Simulation summary

## Sc4AuIn3 [P4/mmm]
HSEsol results
theoretical band gap: 0.00 eV

## 2H-gallium(III) phosphide, biaxial ε∥ = +1.5%, (11-20) plane
r2SCAN results
cell volume per atom: 20.7 A^3/atom
lab value: unstrained GaP (F-43m): volume 20.24 Å³/atom (diffraction)

## MgPb5SSe5 [P2/m], biaxial ε∥ = +3%, (001) plane
HSE06 results
lattice constant a: 7.634 Å
length of lattice vector b: 4.388 Å
cell parameter along the c axis: 10.14 Å
volumetric mass density: 7.268 g cm⁻³
nearest-neighbor distance averaged over all atoms: 2.927 Å
smallest first-neighbour distance of sulfur: 2.917 Å

## K2AlH5 [P4/mmm]
PBEsol results
total (electronic + ionic) dielectric constant: 6.9

## ordered ZnS0.8Te0.2 [P3m1], uniaxially strained by -3% along [1-100], zero transverse strain
PET-OMAD-S (machine-learned potential) results
elastic strain energy: 6.721 meV atom⁻¹
uniaxial stress (tension positive): -3.468 GPa

## NaBaAgSnS4 [I-4]
DD-PBE0+SOC results
theoretical direct band gap: 3.003 eV

## KNaMg2P2 [P4mm]
PET-OMat-S (machine-learned potential) results
cell volume per atom: 23.7 A^3/atom

## IrCo7 [Fm-3m]
r2SCAN results
cell volume per atom: 11.5 A^3/atom

## RbClF2 [R-3m]
LDA results
theoretical direct band gap: 3.387 eV

## Zn2SiGeSe6 [R3], -1.5% uniaxial strain along [0001]
HSE06+D3(BJ) results
cell volume per atom: 20.4 A^3/atom

## Ag3NbS2TeSe [Cm]
r2SCAN results
mean separation ⟨d⟩ between selenium and its 4 closest neighbors: 2.601 Å
mean separation ⟨d⟩ between tellurium and its 4 closest neighbors: 2.746 Å

## LaRuAs2 [R-3m]
r2SCAN results
enthalpy of formation: -0.92 eV atom⁻¹

## VMo2S4 [C2/m]
r2SCAN results
remark: not the ground state
density of states N(E) averaged over approximately EF ± 0.4 eV: 0.380 states/eV per atom
spin polarization near the Fermi level: 28.32 %
maximum site-projected spin moment: 2.196 μ_B

## MnCoPtNi [Pmmm], ε_biax = +1.5% in the (001) plane, all other strains zero
PBEsol results
remark: without LO-TO splitting
ω_max(Γ): 250 cm^-1

## MgHf2Ir [Fm-3m]
PET-OMAD-S (machine-learned potential) results
longitudinal sound velocity vl (polycrystalline): 3.759 km s⁻¹
polycrystalline shear wave velocity: 1.519 km s⁻¹
ΘD (elastic): 194.9 K

## TiPt6Pd [P4/mmm], at 5 GPa
PBEsol results
density of states N(E) averaged over approximately EF ± 0.2 eV: 0.890 states/eV per atom

## YCu4Ga [Cmmm]
PET-OMAD-S (machine-learned potential) results
enthalpy of formation: -0.32 eV atom⁻¹

## MgIn2 [R32]
PBEsol results
isotropically averaged Drude plasma energy: 8.823 eV
basal-plane Drude plasma energy ħω_p: 8.768 eV
free-carrier plasma energy in the c direction: 8.932 eV
product of resistivity and electron mean free path, averaged over directions: 8.204 10⁻¹⁶ Ω m²
(ρλ)_ab: 8.378 10⁻¹⁶ Ω m²
product of resistivity and electron mean free path along the c direction: 7.877 10⁻¹⁶ Ω m²

## AlBiSbInO6 [R3], under an applied pressure of 2 GPa
r2SCAN results
cell volume per atom: 12.8 A^3/atom

## Zn5Al2S8 [I-4m2]
r2SCAN results
cell volume per atom: 20.1 A^3/atom

## V3Nb5 [P4/mmm], at the lattice parameters of V3Mo5
r2SCAN results
nearest-neighbor distance averaged over all atoms: 2.638 Å
average distance from the Nb site to its 8 nearest neighbors: 2.687 Å

## SrMgAu2Si2 [P-3m1]
r2SCAN results
minimum optical phonon frequency ω_min at the Γ point (imaginary modes negative): 58.03 cm^-1

## tin monotelluride (SnTe) [Pnma], biaxial ε∥ = -2%, (100) plane
rVV10 results
density of states N(E) averaged over approximately EF ± 0.2 eV: 0.041 states/eV per atom
elastic strain energy: 6.774 meV atom⁻¹
average in-plane normal stress (+ tensile, − compressive): -1.639 GPa

## Rb2Cs2ThO4 [C2/m]
r2SCAN results
conduction-band effective mass: 0.56 m_e

## ordered SnS1.5Se0.5 [Ima2], biaxial ε∥ = -1%, (001) plane
PBEsol results
remark: without LO-TO splitting
ω_max(Γ): 308 cm^-1

## InAl3AsSb3 [Cm], +2% biaxial strain in the (001) plane
r2SCAN results
cell volume per atom: 29.7 A^3/atom

## BSiPN4 [R3], biaxial ε∥ = +3%, (10-10) plane
r2SCAN results
theoretical direct band gap: 4.941 eV

## Cu2AgZn [P4/mmm]
r2SCAN results
volumetric mass density: 9.295 g cm⁻³
nearest-neighbor distance averaged over all atoms: 2.551 Å
lattice constant a: 2.949 Å
cell parameter along the c axis: 6.168 Å
average distance from the Cu site to its 13 nearest neighbors: 2.719 Å

## alpha-AgGaO2 [R-3m], +2.25% shear strain between [1-100] and [11-20]
GW (G₀W₀@PBEsol) results
theoretical band gap: 1.68 eV
lab value: unstrained AgGaO2 (3-layer polytype, R-3m): band gap 2.5 eV (powder, diffuse reflectance)

## WCuAl [Imma]
LAK results
remark: doubtful: it includes the strain energy of another functional's geometry
enthalpy of formation: -0.10 eV atom⁻¹

## In5Al [C2/m]
PBEsol results
volumetric mass density: 6.886 g cm⁻³
nearest-neighbor distance averaged over all atoms: 3.193 Å
lattice constant a: 5.530 Å
length of lattice vector b: 9.757 Å
cell parameter along the c axis: 5.648 Å
β angle of the conventional unit cell: 108.0 deg

## TiTeSe [Cm]
r²SCAN+D3(BJ) results
mean separation ⟨d⟩ between tellurium and its 3 closest neighbors: 2.762 Å
mean separation ⟨d⟩ between selenium and its 3 closest neighbors: 2.547 Å